compound & space group & case & theory & remark & volume [Å³ per atom] & measured \\
\hline
monoclinic C13H11Br2N2Sb & Cm & under biaxial strain of -1% in the (001) plane & hybrid DFT (HSE06) & - & 15 & unstrained C13H11Br2N2Sb (Cm): volume = 12.23 Å³/atom (120 K, diffraction) \\
trigonal CaMn2Sb2 & P-3m1 & - & N12 & not the ground state & 22 & - \\
orthorhombic Ti3Rh2Cu2Al & Pmm2 & - & DFT (r2SCAN) & - & 15 & - \\
Ti2V2CN3 & Cmmm & - & MACE-MPA-0 (machine-learned potential) & - & 9 & - \\